First-principles data

AuVO4 [C2/c] by r2SCAN => E_f -1.48 eV per atom
Sc16Cu15 [Fm-3m], NM calculation by r2SCAN => E_f -0.24 eV per atom
KPt7CuHgSi8 [P1] by r2SCAN => E_f -0.56 eV per atom
Zr3CoSi3 [Cmcm] by r2SCAN => E_f -0.91 eV per atom
La2AlRuO6 [P21/c] by r2SCAN => E_f -2.98 eV per atom
Mg3Se2S [Cc] by HSEsol => E_f -1.46 eV per atom
Ba2Mg14Pt8Cu21 [R3m] by r2SCAN => E_f -0.36 eV per atom
ZrSi2-type LuGe2 by r2SCAN => E_f -0.59 eV per atom
Lu2Ni2I [P63/mmc] by r2SCAN => E_f -0.67 eV per atom
K2Cu2HfTe4 [C222] by r2SCAN => E_f -0.85 eV per atom
ScNbFe3Ni [R3m] by r2SCAN => E_f -0.12 eV per atom
TiNi2Pt [Cmcm] by r2SCAN => E_f -0.67 eV per atom
TeO3 (tellurium(VI) oxide) [Im-3] by r2SCAN => E_f -0.92 eV per atom [experiment: TeO3 (R-3c): formation enthalpy -348 kJ/mol, or -0.902 eV/atom (298 K)]
La11AgNb4O28 [P1] by HSE06 => E_f -3.18 eV per atom
VWO5 [Pnma] by r2SCAN => E_f -2.37 eV per atom
AgFeSe2 [Pna21] by r2SCAN => E_f -0.32 eV per atom
Sr6Mn2Fe2O13 [P4/mmm] by r2SCAN+U => E_f -2.60 eV per atom
Hf3AgTe [P4/nmm] by r2SCAN+rVV10 => E_f -0.33 eV per atom
La3Ag3Sb4 [I-43d] by r2SCAN+rVV10 => E_f -0.91 eV per atom
MnTi2N3 [I4/mmm] by r2SCAN => E_f -1.48 eV per atom
SrCoSi [P4/nmm] by PBEsol => E_f -0.52 eV per atom
CoAu4Al4 [Cmmm] by r2SCAN => E_f -0.33 eV per atom
CuMg2GaTe4 [I-42m] by r2SCAN+rVV10 => E_f -0.63 eV per atom
BaLaSiO3N [P212121] by r2SCAN => E_f -2.88 eV per atom
Na3As [Cmcm] by r2SCAN+rVV10 => E_f -0.41 eV per atom [experiment: Na3As (P63/mmc): formation enthalpy -217.7 kJ/mol]
CoNi4Zn4Ge2 [Immm] by LDA => E_f -0.26 eV per atom
Cu8WMo3Te16 [P-4m2] by r2SCAN+rVV10 => E_f -0.10 eV per atom
AlSi12C12NH [P-3m1] by r2SCAN+rVV10 => E_f -0.39 eV per atom
CsSc12Hf8B4S18 [Pmm2] by PBEsol => E_f -1.69 eV per atom
SrCaS2 [R-3m] by r2SCAN => E_f -2.45 eV per atom
Ni3In2Ge [P6/mmm] by r2SCAN => E_f -0.17 eV per atom
L12 FePd3 [Pm-3m] by r2SCAN => E_f -0.16 eV per atom [experiment: formation enthalpy -63.99 kJ/mol (high-temperature direct synthesis calorimetry)]